According to DFT-PBEsol, NiAu2Zn [I-4m2] has a DOS within ~0.2 eV of E$_F$ of 0.368 states/eV per atom, an average Fermi velocity of 7.193 10⁵ m/s, an intraband plasma frequency ω$_p$ (isotropic average) of 6.035 eV, a free-carrier plasma energy in the ab plane of 5.210 eV, an unscreened plasma frequency along c of 7.414 eV and a ρ$_{0λ}$ averaged over transport directions of 10.49 10⁻¹⁶ Ω m².

According to AM05, Ba$_2$Ga$_2$Sr [P-3m1] has a DOS within ~0.2 eV of E$_F$ of 0.736 states/eV per atom.

At the TM level, RhSi [P2$_1$3] (on the lattice of CoSi) shows a DOS within ~0.2 eV of E$_F$ of 0.096 states/eV per atom.

At the MS2 level, RuCo2Ag [P3m1] shows a DOS within ~0.2 eV of E$_F$ of 0.730 states/eV per atom, an average Fermi velocity of 3.736 10⁵ m/s, a spin polarization P close to the Fermi level of -25.59 % and a maximum spin magnetic moment on a single atom of 1.965 μB.

According to DFT-r2SCAN, CuTlTe2 [I-42d] (-0.5% biaxial strain in the (001) plane) has a DOS within ~0.2 eV of E$_F$ of 0.076 states/eV per atom, a total energy per atom referenced to zero strain of 0.248 meV per atom and an average of the two in-plane principal stresses (tension taken as positive) of -0.263 GPa.

According to DFT-PBEsol, rock-salt ZrC [Fm-3m] (-1% uniaxial strain along [111]) has a DOS within ~0.2 eV of E$_F$ of 0.152 states/eV per atom, an average Fermi velocity of 5.477 10⁵ m/s, a total energy per atom referenced to zero strain of 1.528 meV per atom and a longitudinal stress in uniaxial tension (+) or compression (−) of -3.866 GPa.

According to AM05, MoTiSiGe3 [C2] has a DOS within ~0.2 eV of E$_F$ of 0.513 states/eV per atom.

According to optB88-vdW, CoSn$_2$ [I4/mcm] has a DOS within ~0.2 eV of E$_F$ of 0.517 states/eV per atom.

According to LAK, AlTi$_2$Zn [I4/mmm] has a DOS within ~0.2 eV of E$_F$ of 0.909 states/eV per atom and an average Fermi velocity of 3.192 10⁵ m/s.

At the DFT-r2SCAN level, Au$_4$Mg$_3$Zr [Im-3m] (on the lattice of Mg3ZrIr4) shows a DOS within ~0.2 eV of E$_F$ of 0.473 states/eV per atom.

At the HSE12s level, NbPtSi2 [P4/nmm] shows a DOS within ~0.2 eV of E$_F$ of 0.411 states/eV per atom.

According to HSE03, NbTa$_4$ [R-3m] has a DOS within ~0.2 eV of E$_F$ of 1.166 states/eV per atom.

At the DFT-PBEsol level, PtRu$_2$W [P4/mmm] shows a DOS within ~0.2 eV of E$_F$ of 0.482 states/eV per atom, an average Fermi velocity of 5.415 10⁵ m/s, a G$_H$ of 210.4 GPa, a Hill Young's modulus E$_H$ of 523.3 GPa, an elastic constant C$_{11}$ of 563.0 GPa and an elastic constant C$_{12}$ of 205.1 GPa.

According to DFT-HSE06, CuGaPt$_2$ [Fm-3m] has a DOS within ~0.2 eV of E$_F$ of 0.390 states/eV per atom and an average Fermi velocity of 7.494 10⁵ m/s.

According to DFT (LDA), WMoSi2 [P-6m2] has a DOS within ~0.2 eV of E$_F$ of 0.345 states/eV per atom and an average Fermi velocity of 4.570 10⁵ m/s.

At the DFT-HSE06 level, Co$_2$NiSn$_4$ [R-3m] (on the lattice of Co2AgSn4) shows a DOS within ~0.2 eV of E$_F$ of 0.469 states/eV per atom.

At the SCAN level, Ru$_3$Sc$_2$Ta [P4/mmm] shows a DOS within ~0.2 eV of E$_F$ of 0.282 states/eV per atom.

At the N12 level, Ba$_2$IrNZn [P4/mmm] (+2% uniaxial strain along [110]) shows a DOS within ~0.2 eV of E$_F$ of 0.475 states/eV per atom, a total energy per atom referenced to zero strain of 0.522 meV per atom and a longitudinal stress in uniaxial tension (+) or compression (−) of 0.395 GPa.

At the r2SCAN+SOC level, GePb$_4$Sn$_3$ [Cmm2] (+3.6% uniaxial strain along [001], other dimensions held) shows a DOS within ~0.2 eV of E$_F$ of 0.155 states/eV per atom, a total energy per atom referenced to zero strain of 6.957 meV per atom and a longitudinal stress in uniaxial tension (+) or compression (−) of 1.655 GPa.

According to DFT-PBEsol, Fe$_2$GaV [Fm-3m] (-2.25% biaxial strain in the (001) plane, other dimensions held) has a DOS within ~0.2 eV of E$_F$ of 0.143 states/eV per atom, a total energy per atom referenced to zero strain of 21.72 meV per atom and an average of the two in-plane principal stresses (tension taken as positive) of -14.51 GPa.

At the r2SCAN+D3(BJ) level, CdO [Fm-3m] (-2.4% uniaxial strain along [001]) shows a DOS within ~0.2 eV of E$_F$ of 0.030 states/eV per atom, a total energy per atom referenced to zero strain of 3.972 meV per atom and a longitudinal stress in uniaxial tension (+) or compression (−) of -4.222 GPa.

Measurements on unstrained Fe3Sn (P63/mmc) find an ordered moment of 2.2 μB (for Fe, saturation magnetisation). According to SCAN+rVV10, D019 Fe$_3$Sn (-1.2% biaxial strain in the (0001) plane) has a DOS within ~0.2 eV of E$_F$ of 0.562 states/eV per atom, a spin polarization P close to the Fermi level of -28.74 %, a maximum spin magnetic moment on a single atom of 2.654 μB, a total energy per atom referenced to zero strain of 2.175 meV per atom and an average of the two in-plane principal stresses (tension taken as positive) of -2.582 GPa.

According to DFT-r2SCAN, Ru2RhPt [P2/m] (remark: doubtful: the average over energy may be far from the value at the Fermi level itself, and can even change the other way) has a DOS within ~0.2 eV of E$_F$ of 1.185 states/eV per atom.

At the DFT-PBEsol level, Al$_2$AuY [Cmcm] shows a DOS within ~0.2 eV of E$_F$ of 0.331 states/eV per atom, a G$_H$ of 61.93 GPa, a Hill Young's modulus E$_H$ of 155.2 GPa, a ν$_{VRH}$ of 0.253, a longitudinal sound velocity v$_l$ (polycrystalline) of 5.019 km s⁻¹ and a polycrystalline transverse sound velocity of 2.885 km s⁻¹.

At the DFT-HSE06 level, FeNiSi$_2$Ti [I-4m2] shows a DOS within ~0.2 eV of E$_F$ of 0.388 states/eV per atom, a G$_H$ of 98.46 GPa, a Hill Young's modulus E$_H$ of 253.0 GPa, an elastic constant C$_{11}$ of 306.0 GPa, an elastic constant C$_{12}$ of 140.0 GPa and an elastic constant C$_{13}$ of 126.8 GPa.

At the DFT-r2SCAN level, Ir$_2$NiTi$_3$Zn$_3$ [P-62m] (remark: doubtful: the average over energy may be far from the value at the Fermi level itself, and can even change the other way) shows a DOS within ~0.2 eV of E$_F$ of 0.715 states/eV per atom.

According to r2SCAN+D3(BJ), NZr$_2$ [P-31m] has a DOS within ~0.2 eV of E$_F$ of 0.796 states/eV per atom.

At the LAK level, Ge$_3$Pb [P-4m2] shows a DOS within ~0.2 eV of E$_F$ of 0.092 states/eV per atom.

According to DFT (LDA), AlMnNiTi [F-43m] has a DOS within ~0.2 eV of E$_F$ of 0.457 states/eV per atom and an average Fermi velocity of 1.642 10⁵ m/s.

According to DFT-HSE06, Mo$_3$TaW$_2$ [Cmm2] has a DOS within ~0.2 eV of E$_F$ of 0.368 states/eV per atom.

At the r2SCAN+SOC level, Al$_3$W [Pm-3m] (on the lattice of TiAl3) shows a DOS within ~0.2 eV of E$_F$ of 0.765 states/eV per atom and an average Fermi velocity of 3.762 10⁵ m/s.

According to DFT (LDA), Al$_2$CuYZn [I4mm] has a DOS within ~0.2 eV of E$_F$ of 0.395 states/eV per atom.